Simulation summary

HgZn$_{3}$S$_{3}$Te (Cm), uniaxially strained by -0.75% along [001] | DFT (LDA) | calculated bandgap: 0.0 eV
Cr$_{2}$Nb$_{2}$C$_{3}$Si (P3m1) | DFT (LDA) | net magnetic moment μ: 0.1 μB per atom
BeMg2S2Se (P3m1) | DFT-PBE | atomic volume: 21 Å3/atom
DyMnGe (Pnma) | DFT-PBE | E$_{form}$: -0.5 eV per atom
chalcopyrite AgAlSe2 (I-42d), -1.5% biaxial strain in the (100) plane | PBE0@PBE | calculated minimum direct band gap: 2.816 eV [experiment: unstrained AgAlSe2 (chalcopyrite, I-42d): band gap 2.55 eV]
AgBr (Fm$\bar{3}$m) | PBE+rVV10L | atomic volume: 24 Å3/atom [experiment: volume 24.04 Å³/atom (diffraction)]
Al$_{4}$PSb$_{2}$As (Pmm2), at p = 8 GPa | DFT (r2SCAN) | calculated minimum direct band gap: 0.873 eV
Li$_{2}$H$_{2}$OTe (Pm) | DFT (LDA) | E$_{form}$: -1.1 eV per atom